Calculated properties

Co-Cu-In-Bi compound Co3Cu3In2Bi2 (No. 25) by PET-OMat-S (machine-learned potential) (remark: without LO-TO splitting) → highest zone-center phonon frequency 254 cm-1
2H-CSi (No. 186), (10-10)-plane biaxial strain: +1.2% by MEAM (force field) (remark: without LO-TO splitting) → highest zone-center phonon frequency 1214 cm-1; vs experiment: unstrained CSi (3C (zinc blende), F-43m): highest zone-centre phonon 797.5 cm⁻¹ (292 K, FTIR reflectance)
C15 CaPd2, pressurized to 6 GPa by SevenNet-l3i5 (machine-learned potential) (remark: without LO-TO splitting) → highest zone-center phonon frequency 264 cm-1
w-BN (P63mc) by GGA-PBEsol (remark: without LO-TO splitting) → highest zone-center phonon frequency 1116 cm-1; vs experiment: BN (hexagonal, AA' stacking, P63/mmc): highest zone-centre phonon 1366 cm⁻¹ (Raman spectroscopy)
magnesium cadmium mercury sulfide (MgCdHgS3) (No. 156) by GGA-PBEsol (remark: without LO-TO splitting) → highest zone-center phonon frequency 349 cm-1
2H-Se2W by GFN1-xTB (tight binding) (remark: without LO-TO splitting) → highest zone-center phonon frequency 311 cm-1; vs experiment: highest zone-centre phonon 310 cm⁻¹ (resonant Raman scattering)
Ni-Zn-Sn compound NiZnSn2 (No. 164), (0001)-plane biaxial strain: -1% by SevenNet-l3i5 (machine-learned potential) (remark: without LO-TO splitting) → highest zone-center phonon frequency 206 cm-1
2H-GaS, under biaxial strain of +3% in the (0001) plane, other dimensions fixed by r²SCAN+D3(BJ) (remark: without LO-TO splitting) → highest zone-center phonon frequency 346 cm-1; vs experiment: unstrained GaS (hexagonal layered, P63/mmc): highest zone-centre phonon 360 cm⁻¹ (300 K, Raman spectroscopy)
TiGeO4 (Cmmm), on the lattice of SnGeO4 by MACE-MPA-0 (machine-learned potential) (remark: without LO-TO splitting) → highest zone-center phonon frequency 687 cm-1
ordered In0.5Ga0.5Se0.75Te0.25 (No. 156) by PET-MAD-S 1.6+D3(BJ) (machine-learned potential) (remark: without LO-TO splitting) → highest zone-center phonon frequency 264 cm-1
cubic KNbO3 by GGA-PBE (remark: without LO-TO splitting) → highest zone-center phonon frequency 466 cm-1; vs experiment: highest zone-centre phonon 826 cm⁻¹ (cubic, 710 K, LO3 mode, IR reflectance)
cadmium antimonide (CdSb2) (No. 33) by vdW-DF-C09 (remark: without LO-TO splitting) → highest zone-center phonon frequency 197 cm-1
ordered Cd0.5Zn0.5Ga2O4 (No. 216) by MACE-MPA-0+D3(BJ) (machine-learned potential) (remark: without LO-TO splitting) → highest zone-center phonon frequency 719 cm-1
LiO6Te2 (No. 227) by GGA-PBE (remark: without LO-TO splitting) → highest zone-center phonon frequency 563 cm-1
ordered In0.875Ga0.125As0.75Sb0.25 (No. 6) by PET-OMat-S (machine-learned potential) (remark: without LO-TO splitting) → highest zone-center phonon frequency 222 cm-1
ordered Mg0.25Hg0.25Zn0.5Te (No. 115), uniaxial strain ε = -0.75% along [100] by r²SCAN (remark: without LO-TO splitting) → highest zone-center phonon frequency 285 cm-1